Computed values

| crystal | space group | system | method | remark | result | experiment |
|---|---|---|---|---|---|---|
| InBNP | Pmm2, no. 25 | - | rev-vdW-DF2 | - | mean density of states in a window of roughly ±0.2 eV centred on EF 0.359 states/eV per atom | - |
| NaYNi2F8 | I422, no. 97 | - | PBE+U | - | magnetization M 0.33 μB per atom | - |
| HgCd7S6Te2 | P3m1 | +2% biaxial strain in the (0001) plane | DFT-HSE06 | - | calculated band gap 0.52 eV | - |
| ordered In0.5Ga0.5S0.5Se0.5 | P-6m2, no. 187 | -1% uniaxial strain parallel to [1-100] | HSE06@PBE | - | calculated minimum direct energy gap 1.382 eV | - |
| LaPd2Si3 | P6/mmm, no. 191 | - | DFT-r2SCAN | - | volume 17.2 Å3/atom | - |
| Hf3VS8 | P2/m, no. 10 | - | LDA (VWN) | - | mean density of states in a window of roughly ±0.4 eV centred on EF 0.318 states/eV per atom; near-EF spin polarization 64.04 %; highest spin moment of any atom 0.971 μ_B | - |
| ordered LiTa0.5Nb0.5O3 | P4mm, no. 99 | - | SevenNet-l3i5+D3(BJ) (machine-learned potential) | - | G_VRH 59.45 GPa; E_Hill 154.8 GPa; elastic stiffness c11 306.2 GPa; elastic stiffness c12 44.92 GPa; elastic stiffness c13 86.31 GPa; elastic stiffness c33 160.4 GPa | - |
| PtPdGeSi | Pm | - | PET-OMAD-S (machine-learned potential) | without LO-TO splitting | ω_max(Γ) 378 cm^-1 | - |
| WReSe4 | P-6m2, no. 187 | - | PBE+D3(BJ) | - | a-axis length 3.277 angstrom; unit-cell edge length c 12.67 angstrom; density 9.669 g/cm^3; mean NN distance 2.530 angstrom | - |
| Mo6NiS8 | R-3, no. 148 | - | DFT-PBEsol | - | calculated band gap 0.00 eV | - |
| Nb | - | - | GFN1-xTB (tight binding) | - | volume 19.1 Å3/atom | volume 18.56 Å³/atom (diffraction) |
| HgInGaTe4 | I-4, no. 82 | +2.25% biaxial strain parallel to (001) | DFT-r2SCAN | - | volume 35.5 Å3/atom | - |
| Na3FeO4 | Pmn21, no. 31 | +0.8% biaxial strain parallel to (001) | mBJ | - | highest spin moment of any atom 1.751 μ_B | - |
| Li4CaMgSi2 | R3m | +1% biaxial strain in the (0001) plane | DFT-PBEsol | - | calculated band gap 0.00 eV | - |
| ZrSiO4 | F-43m, no. 216 | - | optB88-vdW | - | volume 23.9 Å3/atom | ZrSiO4 (I41/amd): volume 10.99 Å³/atom (diffraction) |
| MnFeGe4 | I422, no. 97 | -1% biaxial strain parallel to (100) | DFT-PBEsol | - | unit-cell edge length c 4.854 angstrom; density 8.079 g/cm^3; mean NN distance 2.480 angstrom; distance from germanium to the closest atom in its first coordination shell 2.507 angstrom; d_max from Ge to its first coordination shell 3.133 angstrom; εzz (z normal to the (100) plane) 0.456 % | - |